Formula; Space group; System; Method; Remark; top zone-centre optical mode [1/cm]; measured
PtCu4; I4/m; -; GGA-PBEsol; without LO-TO splitting; 229; -
rhombohedral InSe; -; -3% biaxial strain in the (0001) plane; rev-vdW-DF2; without LO-TO splitting; 229; unstrained InSe (gamma (layered), R3m): highest zone-centre phonon = 227 cm⁻¹ (Raman)
rhombohedral Si2GeSn; #166; -; PET-MAD-S 1.6 (machine-learned potential); without LO-TO splitting; 471; -
cristobalite-type PNO; #24; +0.8% uniaxial strain along [100]; GGA-PBEsol; without LO-TO splitting; 1255; -
tetragonal Cu2ZnBr4; #111; -; AM05; without LO-TO splitting; 214; -
Zr2HfNbSe8; C2/m; +1% biaxial strain in the (100) plane; rVV10; without LO-TO splitting; 242; -
SrRh2As2; I4/mmm; +1.2% uniaxial strain along [001]; CHGNet 0.3.0 (machine-learned potential); without LO-TO splitting; 219; -
Ca2Ag3La; P4/mmm; -; GGA-PBEsol; without LO-TO splitting; 170; -
monoclinic Sc4CB; #10; -; GGA-PBEsol; without LO-TO splitting; 584; -
rhombohedral In3Al2AsSb4; #160; -; GGA-PBEsol; without LO-TO splitting; 343; -
LiScAgAl; F-43m; -; GGA-PBEsol; without LO-TO splitting; 380; -
TiWRu6; P4/mmm; -; GGA-PBEsol; without LO-TO splitting; 235; -
Ti4Nb7Mo; I4/mmm; -; GGA-PBEsol; without LO-TO splitting; 227; -
Hg3In3As2PSe3; Cm; +3% biaxial strain in the (010) plane; PET-MAD-S 1.6 (machine-learned potential); without LO-TO splitting; 301; -
tetragonal W2Al3; #83; -; PET-MAD-S 1.6 (machine-learned potential); without LO-TO splitting; 396; -
rhombohedral SrVF6; #166; +2% biaxial strain in the (11-20) plane; SevenNet-l3i5+D3(BJ) (machine-learned potential); without LO-TO splitting; 576; -
Cu2HgSnSe3Te; Cm; -; r²SCAN; without LO-TO splitting; 221; -
ZnHgS2; P3m1; -; HSE; without LO-TO splitting; 331; -
rhombohedral Ge4Si; #160; -; GGA-PBEsol; without LO-TO splitting; 390; -
tetragonal Sr2CaSbBr2Cl; #123; -; PET-OMAD-S (machine-learned potential); without LO-TO splitting; 194; -
tetragonal PdPb2; #140; -; GGA-PBEsol; without LO-TO splitting; 150; -
cubic Zr6ZnSn; #200; -; PET-OMat-S (machine-learned potential); without LO-TO splitting; 234; -
orthorhombic Zr2Co2Ag; #71; -; r²SCAN; "doubtful: the cells may be in different spin or electronic states, so their differences needn't come from the stated change; without LO-TO splitting"; 305; -
Sr2Au; Pnnm; -1.2% biaxial strain in the (010) plane; r²SCAN; without LO-TO splitting; 131; -
tetragonal TiIrRhGa; #119; -; PET-OMAD-S (machine-learned potential); without LO-TO splitting; 251; -
monoclinic Mg2C3; #12; +3% biaxial strain in the (100) plane, other dimensions held; PET-MAD-S 1.6 (machine-learned potential); without LO-TO splitting; 1698; -
cubic NbMo3; #225; -; MACE-MPA-0 (machine-learned potential); without LO-TO splitting; 233; -
monoclinic AgSb3O6; #10; -; GGA-PBEsol; without LO-TO splitting; 625; -
orthorhombic YGa2; #63; on the lattice of ScGa2; PET-OMAD-S (machine-learned potential); without LO-TO splitting; 272; -
VPdS2; R-3m; -; GGA-PBEsol; without LO-TO splitting; 505; -
monoclinic PtSBr2; #11; -1% biaxial strain in the (100) plane; r2SCAN+rVV10; without LO-TO splitting; 399; -
tetragonal NiCu2; #139; -; PET-OMAD-S (machine-learned potential); without LO-TO splitting; 254; -